formula	space group	system	experiment	theory	remark	result
NaLaTiO₄	No. 129	(100) face, 9.4-Å-thick slab	-	HSE12s	-	theoretical lowest direct bandgap 4.670 eV
Mg₃WO₆	No. 14	(001) face, 11.3-Å-thick slab	-	HSE06	-	theoretical lowest direct bandgap 4.635 eV
W3MoS8	Pm	-	Mo0.25W0.75S2 (alloy, P63/mmc): optical gap = 1.9 eV (1 layer, reflectance contrast at room temperature)	HSE06+D3(BJ)	-	theoretical lowest direct bandgap 1.972 eV
SrMg₂O₃	No. 71	(010) face, 4.1-Å-thick slab	-	r2SCAN	-	theoretical lowest direct bandgap 3.658 eV
AgInSeTe	No. 9	(010) face, 8.8-Å-thick slab	-	sX-LDA	-	theoretical lowest direct bandgap 1.542 eV
BiSb₂GaTe₆	No. 8	-	-	HSE06+D3	-	theoretical lowest direct bandgap 0.732 eV
Cu₂HgSnS₄	No. 31	(110) face, 10.1-Å-thick slab	bulk Cu2HgSnS4 (I-42m): optical gap = 0.9 eV (at an unstated temperature)	sX-LDA	-	theoretical lowest direct bandgap 1.415 eV
GaAl₄Sb₅	No. 119	-	Al0.8Ga0.2Sb (alloy, F-43m): band gap = 1.49 eV (300 K, cast ingot, p-type 8.6e17 to 2.8e18 cm-3, optical)	PBEsol	-	theoretical lowest direct bandgap 0.838 eV
Fr₃Bi	No. 225	(110) face, 13.3-Å-thick slab	-	r2SCAN	doubtful: the gap is so narrow that the bands may be crossed or inverted	theoretical lowest direct bandgap 0.217 eV
RbSb₂Se₄	No. 2	-	-	PBEsol+D3	-	theoretical lowest direct bandgap 1.558 eV
InAl₃P₃Sb	No. 160	(112̄0) face, 6.1-Å-thick slab	-	LDA	-	theoretical lowest direct bandgap 0.197 eV
Cs3GaF6	R-3	(11-20) surface, 13.4 Å film	-	HISS+SOC	-	theoretical lowest direct bandgap 7.923 eV
BaSr4O5	C2/m	(010) surface, 3.7 Å film	-	HISS	-	theoretical lowest direct bandgap 3.501 eV
GeSSe	No. 25	nanosheet, layer number N = 1	-	HSE06+D3	-	theoretical lowest direct bandgap 1.677 eV
Be₄CdTe₅	No. 119	-	-	HSE06	-	theoretical lowest direct bandgap 2.462 eV; direction-averaged hole mass mh (harmonic mean) 0.339 m_e
HgZnSeTe	No. 156	(112̄0) face, 10.7-Å-thick slab	-	HISS	-	theoretical lowest direct bandgap 1.721 eV
CsTlTeSe2	C2/m	(010) surface, 8.1 Å film	-	HSE06	-	theoretical lowest direct bandgap 0.633 eV
InGa₃N₂As₂	No. 160	(112̄0) face, 5.4-Å-thick slab	-	HSE06	-	theoretical lowest direct bandgap 1.367 eV
In₅NAs₃Sb	No. 160	(112̄0) face, 4.2-Å-thick slab	-	r2SCAN+SOC	-	theoretical lowest direct bandgap 1.699 eV
BaSrSi	No. 62	(100) face, 4.2-Å-thick slab	-	BLYP	doubtful: the gap is so narrow that the bands may be crossed or inverted	theoretical lowest direct bandgap 0.128 eV
AcCuTeO₆	No. 149	(112̄0) face, 5.2-Å-thick slab	-	PBEsol	-	theoretical lowest direct bandgap 0.980 eV
In₅P₂As₃	No. 5	(100) face, 4.7-Å-thick slab	In5P2As3 (alloy, F-43m): band gap = 0.79 eV (film, 77 K, photoluminescence)	HSE06	-	theoretical lowest direct bandgap 0.827 eV
Al₄PAs₂Sb	No. 121	(100) face, 14.4-Å-thick slab	-	LDA	-	theoretical lowest direct bandgap 0.489 eV
InAl₂Sb₃	No. 5	(100) face, 6.7-Å-thick slab	-	HSE12	-	theoretical lowest direct bandgap 0.839 eV